Simulation summary

AgW3 (space group Fm-3m) by EAM (force field) (remark: without LO-TO splitting) → highest phonon wavenumber at q = 0 (without LO–TO splitting) 194 cm^-1
RbTiBr3 (space group P63/mmc), -0.8% (11-20) biaxial strain by DFT (LDA) → density of states within about 0.2 eV of the Fermi energy 0.529 states/eV per atom, largest local magnetic moment (spin contribution) 1.058 μB
Cs2KYBr6 (space group P4/mmm), P4/mmm ordered phase, 67% dissimilar pairs by DFT-PBEsol → energy difference ΔE with respect to the Fm-3m ordered configuration 44.58 meV/atom
Ta2O5 (space group Pnma), fixed V2O5 cell by hybrid DFT (HSE06) → calculated smallest direct gap 4.926 eV, median photon energy of the optical transitions 9.931 eV [experimental value: unstrained Ta2O5 (Amm2): band gap 4.0 eV (powder, diffuse reflectance)]
CePt2Zn3 (space group P6/mmm) by MS-B86bl → net spin moment 0.15 μB/atom
ZrCu4Mg (space group F-43m) by HSE12 (remark: without LO-TO splitting) → highest phonon wavenumber at q = 0 (without LO–TO splitting) 291 cm^-1
YPb2 (space group Cmcm) by DFT (r2SCAN) → ρ 9.766 g/cm^3, average nearest-neighbor distance 3.190 Å, unit cell dimension a 4.518 Å, length of lattice vector b 16.88 Å, unit-cell parameter c 4.488 Å, average Pb-site bond length (first coordination sphere) 3.277 Å [experimental value: a = 4.55, b = 16.46, c = 4.45 Å (diffraction, on the paper's own axes)]
CsPbH (space group P21/m) by PET-MAD-S 1.6 (machine-learned potential) (remark: without LO-TO splitting) → highest phonon wavenumber at q = 0 (without LO–TO splitting) 1377 cm^-1
Na5HCl4 (space group I4/mmm) by DFT-PBEsol → Debye temperature from elastic wave velocities 329.4 K
Ti4InN3 (space group P63/mmc) by DFT-PBEsol → E_form -1.61 eV atom⁻¹
GeCl2Br2 (space group C2/c), under an applied pressure of 6 GPa by DD-RSH-CAM → calculated smallest direct gap 5.576 eV
BiNbO4 (space group P2/c) by DFT-PBEsol → calculated smallest direct gap 2.220 eV [experimental value: BiNbO4 (P-1): band gap 3.36 eV (powder, diffuse reflectance)]